Computed values

antifluorite Li2Se in Fm-3m, #225 by PET-OMATPES (a learned potential that was trained on r2SCAN), at its own relaxed structure and not DFT's -> ΔEf -1.45 eV/atom [observed: formation enthalpy = -442.3 kJ/mol (calorimetry)]
olivine-type Tm2ZnS4 by RPBE -> lattice constant a 13.547 angstrom, unit cell dimension b 7.880 angstrom, c 6.355 angstrom [observed: a = 13.308, b = 7.769, c = 6.285 Å (diffraction, on the paper's own axes)]
monoclinic CaB4O7 in P21/c, #14 by r2SCAN meta-GGA -> lattice constant a 7.812 angstrom, unit cell dimension b 9.880 angstrom, c 14.395 angstrom, β angle 121.37 degrees
orthorhombic PrNi in Cmcm, #63 by PET-OMat (a learned potential that was trained on PBE), at its own relaxed structure and not DFT's -> ΔEf -0.29 eV/atom [observed: formation enthalpy = -56.19 kJ/mol (powder, high-temperature direct synthesis calorimetry)]
orthorhombic Ta2NiS5 in Cmcm, #63 by r2SCAN0 -> lattice constant a 3.424 angstrom, unit cell dimension b 12.822 angstrom, c 15.098 angstrom [observed: a = 3.415, b = 12.146, c = 15.097 Å (orthorhombic, earlier experimental structure determination, on the paper's own axes)]
rhombohedral ReCl3 in R-3m, #166 by B3LYP (remark: it relaxed far from the starting structure) -> theoretical minimum direct band gap 2.31 eV
olivine Co2SiO4 by RPBE -> lattice constant a 10.473 angstrom, unit cell dimension b 6.085 angstrom, c 4.872 angstrom [observed: a = 10.286, b = 5.987, c = 4.779 Å (2 K, diffraction, on the paper's own axes)]
B2S3-I by PET-OMat (a learned potential that was trained on PBE), at its own relaxed structure and not DFT's -> cell volume per atom 27.6 Å3/atom [observed: volume = 20.04 Å³/atom (diffraction)]
marcasite-type OsSb2, structure relaxed at the r²SCAN level by G0W0@PBE -> theoretical minimum direct band gap 1.01 eV
rhombohedral V2O3 by rVV10 (remark: in its own antiferromagnetic order) -> net magnetization 0.00 Bohr magnetons per atom
Pb2V2O5(SeO3)2 in P-1 by GGA-PBE -> lattice constant a 6.973 angstrom, unit cell dimension b 7.300 angstrom, c 10.093 angstrom, lattice angle α 97.39 degrees, β angle 93.14 degrees, interaxial angle gamma 95.36 degrees
Pb4V2O4(Se2O5)(SeO3)4 in Fdd2 by HSE06+D3 -> theoretical minimum direct band gap 3.66 eV
sillenite-type Bi12TiO20 by revPBE+D3 -> lattice constant a 10.171 angstrom [observed: a = 10.188 Å (X-ray diffraction)]
calcite-type MnCO3 by vdW-DF3-opt2 -> incompressibility 106 GPa [observed: bulk modulus = 114 GPa (rhodochrosite)]
pyrochlore Yb2Ti2O7 by optB86b-vdW -> cell volume per atom 11.6 Å3/atom [observed: volume = 11.68 Å³/atom (diffraction)]
monoclinic Na2Ti3O7 in P21/m, #11, structure relaxed at the r²SCAN level by an optimally tuned hybrid -> theoretical band-gap energy 5.59 eV [observed: optical gap = 3.7 eV (pristine, undoped, UV-vis diffuse reflectance)]
Eu3S4 in I-43d by BEEF-vdW -> cell volume per atom 23.4 Å3/atom [observed: volume = 22.14 Å³/atom (diffraction)]
corundum-type Ti2O3 in R-3c, #167 by r2SCAN+D3 -> cell volume per atom 10.2 Å3/atom [observed: volume = 10.53 Å³/atom (diffraction)]
8H hexagonal perovskite LiBa4Ta3O12 by r2SCANh -> static εr 35.2 [observed: LiBa4Ta3O12 (8H): static permittivity = 28 (polycrystal, 298 K)]
perovskite RbMnF3 in Pm-3m, #221 by B3LYP -> lattice constant a 4.285 angstrom [observed: a = 4.242 Å (cubic perovskite)]
spinel ZnGa2O4 in Fd-3m by r2SCAN+rVV10 -> ΔEf -2.07 eV/atom
hexagonal ReB2 in P63/mmc by vdW-DF2 -> incompressibility 300 GPa [observed: bulk modulus = 334 GPa]
Ti5Ge3 in P63/mcm by vdW-DF3-opt2 -> cell volume per atom 15.9 Å3/atom [observed: volume = 16.06 Å³/atom (diffraction)]
K3Ta2AsS11 in Cc by LAK -> ΔEf -1.00 eV/atom